{"compound": "BeCsAs", "space_group": "P4/nmm", "method": "WC", "bulk modulus [GPa]": 10}
{"compound": "LiRbI2", "space_group": "Cmcm", "method": "DFT (PBEsol)", "remark": "doubtful", "direction-averaged hole mass mh (harmonic mean) [m0]": 0.851}
{"compound": "CdMgSe2", "space_group": "P-4m2", "system": "-0.75% (100) biaxial strain", "method": "HISS", "calculated Eg (direct) [eV]": 2.738}
{"compound": "ScSr2O3Cl", "space_group": "P4/nmm", "method": "DFT (r2SCAN)", "direction-averaged hole mass mh (harmonic mean) [m0]": 1.706}
{"compound": "LuSi", "space_group": "Cmcm", "method": "hybrid DFT (HSE06)", "enthalpy of formation [eV/atom]": -0.86}
{"compound": "rubidium hexafluorotantalate", "space_group": "Fm-3m", "method": "DFT (r2SCAN)", "volume per atom [Å^3/atom]": 26.3}
{"compound": "TlYTeS", "space_group": "C2/m", "method": "DFT-LDA", "remark": "doubtful", "me* [m0]": 0.65}
{"compound": "SnZrO4", "space_group": "Cmmm", "method": "GW (G0W0@PBE)", "calculated energy gap [eV]": 3.81}
{"compound": "GeSn8C", "space_group": "R3m", "method": "MACE-MPA-0 (machine-learned potential)", "lowest q = 0 optical phonon frequency ν_opt (minus sign if imaginary) [cm^-1]": 18.73}
{"compound": "CdAgLaSb2", "space_group": "P3m1", "method": "hybrid DFT (HSE06)", "remark": "without LO-TO splitting", "highest Γ-point phonon frequency [cm^-1]": 141}
{"compound": "NiTiSi", "space_group": "P4/nmm", "method": "DFT (PBEsol)", "ab-plane ρ × λ [10⁻¹⁶ Ω m²]": 23.94, "ρ × λ parallel to the c axis [10⁻¹⁶ Ω m²]": 19.59, "ν (Hill average)": 0.272, "longitudinal wave velocity of the polycrystalline aggregate [km s⁻¹]": 7.293, "aggregate shear-wave velocity VS [km s⁻¹]": 4.080, "elastic Debye temperature θD [K]": 574.4}
{"compound": "La6As3P", "space_group": "Cm", "method": "SevenNet-0 (machine-learned potential)", "volume per atom [Å^3/atom]": 32.6}
{"compound": "face-centered cubic platinum", "system": "+1% uniaxial strain parallel to [001]", "method": "DFT (r2SCAN)", "ab-plane ρ × λ [10⁻¹⁶ Ω m²]": 3.556, "ρ × λ parallel to the c axis [10⁻¹⁶ Ω m²]": 3.635, "E(ε) − E(0) [meV per atom]": 0.644, "tension-positive uniaxial stress [GPa]": 1.412}
{"compound": "Mg2Cd4S3Se3", "space_group": "P3m1", "system": "+2% biaxial strain in the (0001) plane, other dimensions held", "method": "DFT (PBEsol)", "remark": "without LO-TO splitting", "highest Γ-point phonon frequency [cm^-1]": 342}
{"compound": "zircon-type lutetium orthovanadate", "space_group": "I41/amd", "method": "DFT (r2SCAN)", "density [g/cc]": 6.248, "average nearest-neighbor distance ⟨dNN⟩ [Å]": 1.800, "lattice parameter a [Å]": 7.033, "c lattice constant [Å]": 6.230, "average distance between Lu and its 8 nearest neighbours [Å]": 2.331, "experiment": "density 6.266 g/cm³ (zircon-type, single crystal, 296 K, X-ray density, single-crystal X-ray diffraction), a = 7.025, c = 6.235 Å (powder)"}
{"compound": "BaSrSc2Te6", "space_group": "Cm", "method": "DFT (r2SCAN)", "aggregate shear-wave velocity VS [km s⁻¹]": 1.612, "elastic Debye temperature θD [K]": 159.7}
{"compound": "Mg2Si", "space_group": "P4/nmm", "method": "vdW-DF2", "enthalpy of formation [eV/atom]": -0.03, "experiment": "Mg2Si (Fm-3m): formation enthalpy -67 kJ/mol"}
{"compound": "Cd3Mg2S3Se2", "space_group": "R3m", "method": "DFT (r2SCAN)", "lattice parameter a [Å]": 4.164, "c lattice constant [Å]": 51.25, "density [g/cc]": 4.142, "average nearest-neighbor distance ⟨dNN⟩ [Å]": 2.535}
{"compound": "SrCa2S3", "space_group": "P-3m1", "method": "DFT (r2SCAN)", "direction-averaged hole mass mh (harmonic mean) [m0]": 0.538}
{"compound": "CrB-type zirconium monosilicide", "method": "PET-OMAD-S (machine-learned potential)", "volume per atom [Å^3/atom]": 17.3, "experiment": "volume 17.49 Å³/atom (diffraction)"}
{"compound": "HfSSe", "space_group": "Pmn21", "method": "rev-vdW-DF2", "calculated Eg (direct) [eV]": 0.818}
{"compound": "B4P3Sb", "space_group": "P3m1", "method": "hybrid DFT (HSE06)", "calculated energy gap [eV]": 0.60}
{"compound": "Au4PtNi3", "space_group": "R-3m", "method": "DFT (PBEsol)", "enthalpy of formation [eV/atom]": 0.14}
{"compound": "TiSi4C5", "space_group": "I-4", "method": "PET-MAD-S 1.6 (machine-learned potential)", "lowest q = 0 optical phonon frequency ν_opt (minus sign if imaginary) [cm^-1]": 311.6}
{"compound": "In6P3SbAs2", "space_group": "C2/m", "method": "DFT (r2SCAN)", "bulk modulus [GPa]": 73}
{"compound": "NaAsS2", "space_group": "Pm", "method": "PET-OMat-S (machine-learned potential)", "bulk modulus [GPa]": 22}
{"compound": "Ba2STe", "space_group": "R-3m", "method": "MS2", "calculated energy gap [eV]": 1.83}
{"compound": "GaSc2N3", "space_group": "I4/mmm", "system": "-1% (001) biaxial strain", "method": "hybrid DFT (HSE06)", "calculated Eg (direct) [eV]": 1.556, "E(ε) − E(0) [meV per atom]": 2.834, "average in-plane stress (σxx + σyy)/2 (tensile > 0) [GPa]": -4.137}
{"compound": "AlCu2Ru", "space_group": "F-43m", "method": "HSE12s", "remark": "without LO-TO splitting", "highest Γ-point phonon frequency [cm^-1]": 306}
{"compound": "GaZn2SrGe", "space_group": "I4mm", "method": "DFT (PBEsol)", "enthalpy of formation [eV/atom]": -0.41}
{"compound": "ScY4", "space_group": "I4/m", "method": "hybrid DFT (HSE06)", "electronic DOS in a window of about ±0.2 eV centered on the Fermi energy [states/eV per atom]": 1.463}
{"compound": "SnMg4Se5", "space_group": "Immm", "method": "hybrid DFT (HSE06)", "volume per atom [Å^3/atom]": 22.0}